Calculated properties

ScZrBi (I4/mmm) by r²SCAN -> volume 24.3 Å³ per atom
ordered IrGa0.2Al0.8 (P4/mmm), shear strain of +1.5% between the [110] and [001] directions by PBEsol -> calculated band gap 0.00 eV
LuZr8 (P6/mmm) by MACE-MPA-0 (machine-learned potential) -> formation energy 0.03 eV per atom
CaIrO3 (P6322), under 4 GPa pressure by LDA -> volume 12.6 Å³ per atom [experimental value: CaIrO3 (Cmcm) at ambient pressure: volume = 11.31 Å³/atom (293 K, diffraction)]
ZrVCu2Ga4 (P4mm), +3% uniaxial strain parallel to [100] by HSE06 -> density of states within about 0.2 eV of the Fermi level 0.392 states/eV per atom, energy relative to the unstrained cell 6.201 meV/atom, uniaxial stress, positive in tension 4.340 GPa
C14H14N4O6 (P-1), uniaxially strained by +3% along [100], zero transverse strain by rVV10 -> lowest optical phonon at the zone centre (negative if imaginary) 42.20 cm⁻¹
BiAlO3 (P21/m) by GAM -> formation energy -1.77 eV per atom
Ti2Ag5 (R-3m) by LAK -> density of states within about 0.2 eV of the Fermi level 0.529 states/eV per atom
S (P21/c) by GW (G0W0@PBEsol) -> calculated smallest direct gap 3.532 eV
C4H5N2O3P (P21/c), under 3 GPa pressure by r²SCAN -> calculated smallest direct gap 2.663 eV
Hf3Pt2PdAl3 (P-62m) by SevenNet-l3i5 (machine-learned potential) -> volume 17.6 Å³ per atom
ordered MgSn0.5Si0.5N2 (I-4) by PBEsol -> hole mass (harmonic mean over directions) 1.066 m_e
TaMoAsP (Imm2) by PBEsol -> density of states within about 0.2 eV of the Fermi level 0.381 states/eV per atom, mean Fermi velocity 4.846 10⁵ m/s
Rh7Al (Fm-3m), -0.75% equibiaxial strain in (001) by GFN1-xTB (tight binding) -> energy relative to the unstrained cell 1.298 meV/atom, mean in-plane stress, positive in tension -2.282 GPa
ReCl6 (P-31m), +2% (0001) biaxial strain, out-of-plane dimension fixed by TASK -> density of states within about 0.2 eV of the Fermi level 0.530 states/eV per atom, spin polarisation near the Fermi level 100 %, largest spin moment on one atom 1.124 μB
Al2Se3 (Pna21), at 1.5 GPa by GW (G0W0@r²SCAN) -> calculated band gap 1.97 eV [experimental value: Al2Se3 (wurtzite, P63mc) at ambient pressure: band gap = 3.1 eV (298 K)]